Computed values

DFT (PBEsol) gives Ba2SmPaO6 in #225 a net spin moment of 0.5 μ_B/atom.
DFT (r2SCAN) predicts that TiMn2 Laves phase (-2.25% biaxial strain in (0001), no Poisson relaxation) has a mean nearest-neighbour distance of 2.408 angstrom, a min. Ti–1NN distance of 2.697 angstrom and a maximum first-shell Ti–neighbour separation r_max of 2.906 angstrom.
PET-MAD-S 1.6 (machine-learned potential) predicts that Li2O in Fm-3m (+1% biaxial strain in the (111) plane) (remark: without LO-TO splitting) has a top zone-centre optical mode of 555 cm^-1. Experimentally, unstrained Li2O (antifluorite, Fm-3m) has a highest zone-centre phonon of 520 cm⁻¹ (powder, Raman spectroscopy).
PET-OMat-S (machine-learned potential) gives Mg2PbSbBr3 in P4/mmm (remark: without LO-TO splitting) a top zone-centre optical mode of 207 cm^-1.
hybrid DFT (HSE06) gives an atomically thin sheet of GeCrTe3 (under an in-plane biaxial strain of +3.2%) a theoretical band gap of 1.3 eV.
SevenNet-l3i5 (machine-learned potential) gives TiSiO4 in #3 (-3% [001] uniaxial strain) an energy difference ΔE with respect to the unstrained lattice of 2.805 meV/atom and a longitudinal stress in uniaxial tension (+) or compression (−) of -1.480 GPa.
SCAN gives TaSiC2 in P3m1 (remark: doubtful: it includes the strain energy of another functional's geometry) a ΔE_f of 0.4 eV per atom.
rVV10 predicts that In2NP in #164 has an electronic density of states near the Fermi level (within about 0.2 eV) of 0.436 states/eV per atom and an average Fermi velocity of 6.243 10⁵ m/s.
SevenNet-l3i5 (machine-learned potential) predicts that Cd3Zn2S5 in I4/mmm has a lowest q = 0 optical phonon frequency ν_opt (minus sign if imaginary) of -123.0 cm^-1.
DFT (PBE) gives Ta3W4Ag in #6 (+0.5% [010] uniaxial strain) an electronic density of states near the Fermi level (within about 0.2 eV) of 0.713 states/eV per atom, an energy difference ΔE with respect to the unstrained lattice of 0.242 meV/atom and a longitudinal stress in uniaxial tension (+) or compression (−) of 1.065 GPa.
DFT (r2SCAN) predicts that HfWN2 in #174 ((0001) biaxial strain, ε = -2.25%) has an electronic density of states near the Fermi level (within about 0.4 eV) of 0.136 states/eV per atom.
DFT (PBEsol) predicts that Sn3GeSi2N8 in Pm has a cell length a of 8.233 angstrom, a b-axis lattice constant of 3.176 angstrom, a lattice constant c of 8.263 angstrom, a ρ of 5.271 g/cm3, a mean nearest-neighbour distance of 1.843 angstrom and a lattice angle β of the conventional cell of 119.5 deg.